{"compound": "orthorhombic GeSiCSn", "space_group": "Pmm2", "system": "(100) surface, 16.2 Å thick film", "method": "r2SCAN meta-GGA", "calculated band gap [eV]": 0.00}
{"compound": "CsCr5S8", "space_group": "C2/m", "measured": "a = 17.915, b = 3.464, c = 8.732 Å (diffraction, on the paper's own axes)", "method": "r2SCAN meta-GGA", "remark": "not the ground state", "a [Å]": 18.09, "unit-cell parameter b [Å]": 3.515, "unit-cell parameter c [Å]": 8.857, "conventional-cell β [°]": 105.0}
{"compound": "Sc3S2", "space_group": "R-3m", "system": "(11-20) surface, 7.1 Å film", "method": "optB86b-vdW", "electron work function [eV]": 3.31}
{"compound": "CuNb2O6", "space_group": "P-1", "system": "(100) surface, 14.6 Å film", "method": "PBEsol+U", "remark": "not the ground state", "electron affinity χ [eV]": 5.03}
{"compound": "cristobalite-type germania", "space_group": "P41212", "system": "(001) surface, 7.2 Å thick film", "method": "r2SCAN meta-GGA", "electron affinity χ [eV]": 5.58}
{"compound": "Mg2Zn2Al", "system": "thin film exposing the (100) face, slab thickness of about 13 Å, surface indexed in the ordered cell", "method": "HSE06 hybrid DFT", "electron work function [eV]": 3.74}
{"compound": "tetragonal silver metaborate", "space_group": "I-42d", "method": "HSE06 hybrid DFT", "calculated band gap [eV]": 2.88}
{"compound": "tetragonal Na2MgSnSe4", "space_group": "I-4", "system": "(100) surface, 10.3 Å thick film", "method": "mTASK", "calculated E_g (direct) [eV]": 2.865}
{"compound": "tetragonal K3VO8", "space_group": "I-42m", "system": "tungsten substitutional on vanadium, substituted fraction x = 1/4", "method": "DD-PBE0", "remark": "doubtful", "calculated largest E_g near the Fermi energy [eV]": 3.335}
{"compound": "NiAs-type titanium monoselenide", "method": "GAM", "N(E) within ~0.4 eV of E_F [states/eV per atom]": 0.561}
{"compound": "hexagonal LaHCl2", "space_group": "P63/mmc", "system": "neutral interstitial lithium atom, 32-atom simulation cell, with respect to the elemental phases", "method": "r²SCAN+D3(BJ)", "ΔE_f [eV]": 0.41}
{"compound": "RaCd2P2", "space_group": "P-3m1", "method": "r2SCAN meta-GGA", "electron band mass [m_0]": 0.10}
{"compound": "D019 MoCo3", "method": "r²SCAN+rVV10", "N(E) within ~0.4 eV of E_F [states/eV per atom]": 0.708, "spin polarisation of the electronic states near the Fermi level [%]": 1.17, "maximum local spin moment [Bohr magnetons]": 0.823}
{"compound": "tetragonal BaVNiAs2", "space_group": "I-4m2", "system": "(100) surface, 5.9 Å thick film", "method": "r2SCAN meta-GGA", "remark": "doubtful", "electron work function [eV]": 3.56}
{"compound": "orthorhombic BaSrNiO4", "space_group": "Cmcm", "method": "r2SCAN meta-GGA", "remark": "doubtful: it includes the strain energy of another functional's geometry", "ΔH_f [eV per atom]": -2.15}
{"compound": "Pt2SSe2Te", "space_group": "P21", "system": "sheet, 4 layers", "method": "mTASK", "remark": "doubtful", "E_vac − E_VBM [eV]": 5.67}
{"compound": "monoclinic Lu4B3C4", "space_group": "P2/m", "system": "selenium substitutional on carbon (site 2 of 2), substituted fraction x = 1/16", "method": "PET-OMat-S (machine-learned potential)", "substitutional energy [eV]": 0.95}
{"compound": "orthorhombic ZrTaNbMoS8", "space_group": "Pmm2", "method": "SCAN+rVV10", "remark": "doubtful", "average volume per atom [Å³/atom]": 19.9}
{"compound": "ThSi2-type YSi2", "space_group": "I41/amd", "system": "Ag substituting for Si, 12.5% Ag", "method": "HSE06 hybrid DFT", "N(E) within ~0.4 eV of E_F [states/eV per atom]": 0.275}
{"compound": "monoclinic Zr2TiS6", "space_group": "C2/m", "method": "r²SCAN+D3(BJ)", "ΔH_f [eV per atom]": -1.77}
{"compound": "Mo2S3Te", "space_group": "P2/m", "system": "neutral H interstitial, 24-atom cell, from the pure elements", "method": "HSE06+D3(BJ)", "remark": "doubtful: it includes the strain energy of another functional's geometry", "ΔE_f [eV]": 1.43}
{"compound": "tetragonal Hf4TiCN4", "space_group": "I4/m", "system": "neutral nitrogen vacancy, 30-atom supercell", "method": "r²SCAN+SOC", "N(E) within ~0.4 eV of E_F [states/eV per atom]": 0.329}
{"compound": "rhombohedral HgAlBSnO6", "space_group": "R3", "method": "HSEsol", "hole effective mass (harmonic mean over directions) [m_0]": 1.707}
{"compound": "Co4B6O13", "space_group": "I-43m", "system": "neutral Cu interstitial, 46-atom cell", "method": "r2SCAN meta-GGA", "remark": "not the ground state", "maximum host-atom displacement Δr_max [Å]": 0.280}
{"compound": "MnFeCo4Ni8", "space_group": "Cm", "method": "r2SCAN meta-GGA", "magnetic moment [μB/atom]": 1.38}
{"compound": "monoclinic Ca5As4P4", "space_group": "C2/m", "method": "DFT (PBEsol)", "average volume per atom [Å³/atom]": 23.2}
{"compound": "tetragonal LaScAl2", "space_group": "P4/mmm", "method": "DFT (PBEsol)", "N(E) within ~0.2 eV of E_F [states/eV per atom]": 0.527, "Fermi-surface average of v_F [10⁵ m/s]": 4.009}
{"compound": "tetragonal La2Pd4P3", "space_group": "I-4m2", "method": "DFT (PBEsol)", "ΔH_f [eV per atom]": -1.15}
{"compound": "cubic LaScZn4", "space_group": "F-43m", "method": "DFT-LDA", "N(E) within ~0.4 eV of E_F [states/eV per atom]": 0.759}
{"compound": "rhombohedral Bi2SbTe", "space_group": "R-3m", "system": "(10-10) surface, 8.0 Å thick film", "method": "MS0", "remark": "doubtful: it includes the strain energy of another functional's geometry", "surface energy per unit area [J/m²]": 0.38}
{"compound": "MgZn3Si2O8", "space_group": "Imm2", "system": "neutral Zn vacancy (4-fold site), 28-atom cell, from the pure elements", "method": "SevenNet-0 (machine-learned potential)", "ΔE_f [eV]": 4.32}
{"compound": "trigonal GaAlBP3", "space_group": "P3m1", "system": "tellurium substitutional on phosphorus (next to 1 B), substituted fraction x = 1/27", "method": "r²SCAN+SOC", "calculated largest E_g near the Fermi energy [eV]": 1.195, "calculated energy gap between occupied and unoccupied states [eV]": 0.000}